Simulation summary

WMnRuAl (space group #216) by MACE-MPA-0 (machine-learned potential) (remark: without LO-TO splitting) → highest Γ-point phonon frequency 317 cm-1
AgI (space group Cmme) by rVV10 → cell volume per atom 34.5 Å³ per atom; vs lab value: AgI (P6mm): volume 34.45 Å³/atom (diffraction)
MoNi5 (space group P-1) by LDA → mean density of states in a window of roughly ±0.4 eV centred on E_F 1.030 states/eV per atom
Ta2GaSi (space group #160) by PBEsol → cell volume per atom 17.1 Å³ per atom
Ba2SrIn2 (space group #164) by HSE06 → elastic stiffness constant C33 34.47 GPa, elastic stiffness constant C44 10.56 GPa, isotropic Poisson ratio (VRH) 0.306, speed of sound (longitudinal, polycrystalline) 2.425 km s⁻¹, transverse acoustic velocity v_T in polycrystalline form 1.281 km s⁻¹, Debye temperature from elastic constants 121.2 K
CsIn4Br5 (space group #87) by PET-OMAD-S (machine-learned potential) → cell volume per atom 36.4 Å³ per atom
LaAgMo2O8 (silver lanthanum molybdate) (space group #82) by r2SCAN → electron effective mass 1.60 m_e
anatase titanium dioxide, +1.5% uniaxial deformation along [100] by r2SCAN → c 9.506 Å, crystal density 3.863 g/cc, average nearest-neighbor distance ⟨d_NN⟩ 1.937 Å, d_min(Ti–first shell) 1.928 Å, longest Ti–X distance (X = first-shell neighbor) 1.999 Å, ⟨ε_⊥⟩ -0.548 %; vs lab value: unstrained TiO2 (anatase, I41/amd): a = 3.785, c = 9.514 Å, density 3.9 g/cm³
InCu2Bi (space group #59) by PBEsol → enthalpy of formation 0.06 eV atom⁻¹
Al3PSb2 (space group #156), +1.6% [0001] uniaxial strain, lateral dimensions fixed by PBEsol → strain energy 2.437 meV atom⁻¹, uniaxial stress (+ tensile, − compressive) 1.896 GPa
CsKSb2SSe3 (space group #1), -1.5% (001) biaxial strain by r2SCAN → unit cell dimension a 6.823 Å, cell parameter along the b axis 6.863 Å, c 7.149 Å, crystal density 3.936 g/cc, average nearest-neighbor distance ⟨d_NN⟩ 2.746 Å, d_min(Cs–first shell) 3.488 Å
In3Al2As4Sb (space group #44) by r2SCAN → enthalpy of formation -0.41 eV atom⁻¹
PtTlF6 (space group #12) by r2SCAN+rVV10 → lowest Γ-point phonon frequency excluding acoustic modes (imaginary reported as negative) -74.04 cm-1
CsK2Bi (space group Fm-3m) by HSE06 → computed band-gap energy 0.93 eV
Na2Mg2PAs (space group #99) by HSE06 (remark: doubtful) → hole effective mass (harmonic mean over directions) 0.384 m_e
ordered Mg0.75Hg0.25Te (space group #215), P = 6 GPa by B1WC → cell volume per atom 29.6 Å³ per atom